GFN1-xTB (tight binding) run on fluorite-type CoSi2 (Fm-3m), +3% uniaxial strain along [110] finished: volume per atom = 13.8 A^3/atom [experimental value: unstrained CoSi2 (Fm-3m): volume = 12.87 Å³/atom (diffraction)]
HSE06@PBE run on ZrSSe (P3m1, No. 156) finished: calculated min. direct gap = 2.278 eV
MACE-MPA-0 (machine-learned potential) run on MoSTe (R3m, No. 160) (remark: doubtful: it includes the strain energy of another functional's geometry) finished: heat of formation = -0.48 eV per atom
Stillinger-Weber (force field) run on Cd2ZnSeTe2 (P3m1, No. 156), +1.6% (10-10) biaxial strain finished: strain energy = 3.934 meV atom⁻¹, mean in-plane stress σ_∥ (positive = tensile) = 1.310 GPa
SCAN run on HfPt7Si8 (Pm, No. 6) finished: mean density of states in a window of roughly ±0.4 eV centred on E_F = 0.331 states/eV per atom
DFT (PBE) run on AgIn (P-6m2, No. 187), +3% (0001) biaxial strain (remark: doubtful) finished: strain energy = 7.682 meV atom⁻¹
DFT (PBE) run on AgCd2CCl (P4/mmm, No. 123) finished: K_0 = 72 GPa
r2SCAN meta-GGA run on fcc Cu finished: volume per atom = 11.5 A^3/atom [experimental value: volume = 11.79 Å³/atom (293 K, diffraction)]